{"compound": "YRh3Sn2", "space_group": "P6/mmm", "method": "r²SCAN", "V/N [Å3/atom]": 19.3}
{"compound": "LaAlSi2", "space_group": "Pnma", "lab value": "LaAlSi2 (P-3m1): volume = 21.80 Å³/atom (diffraction)", "method": "r²SCAN", "V/N [Å3/atom]": 20.4}
{"compound": "intermetallic NbPd6Ag", "space_group": "P4/mmm", "method": "r²SCAN", "V/N [Å3/atom]": 15.4}
{"compound": "KCo(SO4)2", "space_group": "P-1", "method": "r²SCAN+U", "V/N [Å3/atom]": 13.2}
{"compound": "La2ZnGa4Al3", "space_group": "P-4m2", "method": "r²SCAN", "V/N [Å3/atom]": 20.4}
{"compound": "C13H13NO4", "space_group": "P-1", "method": "r²SCAN+rVV10", "V/N [Å3/atom]": 8.8}
{"compound": "sodium cadmium fluoride NaCd6F12", "space_group": "R-3", "method": "r²SCAN", "V/N [Å3/atom]": 14.4}
{"compound": "intermetallic MnCuGa", "space_group": "P-62m", "method": "r²SCAN", "V/N [Å3/atom]": 13.8}
{"compound": "TiAuGa2", "space_group": "P4/mmm", "method": "r²SCAN", "V/N [Å3/atom]": 15.9}
{"compound": "lanthanum iridium sulfide La5IrS4", "space_group": "I4/mmm", "method": "r²SCAN+rVV10", "V/N [Å3/atom]": 25.5}
{"compound": "intermetallic La2Pt4Zn3Al", "space_group": "P-4m2", "method": "r²SCAN", "V/N [Å3/atom]": 19.2}
{"compound": "Ga(SO4)(OH)", "space_group": "C2/c", "method": "r²SCAN", "V/N [Å3/atom]": 10.1}
{"compound": "barium gold nitride Ba8Au3N", "space_group": "C222", "method": "r²SCAN", "V/N [Å3/atom]": 45.9}
{"compound": "cesium plutonium niobium oxide Cs3PuNb2O8", "space_group": "P-3m1", "method": "r²SCAN+U", "V/N [Å3/atom]": 21.2}
{"compound": "sodium lithium plutonium sulfide Na3LiPu2S6", "space_group": "C2/m", "method": "r²SCAN", "V/N [Å3/atom]": 22.3}
{"compound": "CaIrPdGa2", "space_group": "P4/nmm", "method": "r²SCAN", "V/N [Å3/atom]": 18.4}
{"compound": "RaUS3", "space_group": "Pnma", "method": "r²SCAN+rVV10", "V/N [Å3/atom]": 28.9}
{"compound": "potassium promethium samarium selenide K2PmSmSe4", "space_group": "P2/m", "method": "r²SCAN+rVV10", "V/N [Å3/atom]": 29.8}
{"compound": "intermetallic Sc3ZnIn2", "space_group": "P4/mmm", "method": "r²SCAN", "V/N [Å3/atom]": 21.0}
{"compound": "yttrium platinum germanide Y3PtGe3", "space_group": "C2/m", "method": "r²SCAN", "V/N [Å3/atom]": 21.4}
{"compound": "RbCuPaTe3", "space_group": "Cmcm", "method": "r²SCAN+rVV10", "V/N [Å3/atom]": 33.3}
{"compound": "La2GeSi", "space_group": "Pmc21", "method": "r²SCAN", "V/N [Å3/atom]": 26.4}
{"compound": "TlLuSiS4", "space_group": "P2_12_12_1", "method": "r²SCAN", "V/N [Å3/atom]": 24.5}
{"compound": "actinium plutonium selenide AcPuSe2", "space_group": "R-3m", "method": "r²SCAN+rVV10", "V/N [Å3/atom]": 28.4}
{"compound": "CuHfZrS4", "space_group": "Imma", "method": "r²SCAN", "V/N [Å3/atom]": 19.9}
{"compound": "La6P5S", "space_group": "C2/m", "method": "r²SCAN+rVV10", "V/N [Å3/atom]": 27.2}
{"compound": "MnHfV2O6", "space_group": "P1", "method": "r²SCAN+U", "V/N [Å3/atom]": 11.1}
{"compound": "Ti3MoIr2", "space_group": "P4/mmm", "method": "r²SCAN", "V/N [Å3/atom]": 15.1}
{"compound": "lithium barium hafnium fluoride LiBaHf2F11", "space_group": "I4/m", "method": "r²SCAN", "V/N [Å3/atom]": 12.4}
{"compound": "Co3SnGe2", "space_group": "P6/mmm", "method": "r²SCAN", "V/N [Å3/atom]": 14.3}
{"compound": "cesium sodium cobalt iodide CsNaCoI4", "space_group": "P2_1/m", "method": "r²SCAN+U+rVV10", "V/N [Å3/atom]": 40.3}
{"compound": "scandium hafnium silicide ScHfSi2", "space_group": "Amm2", "method": "r²SCAN", "V/N [Å3/atom]": 17.4}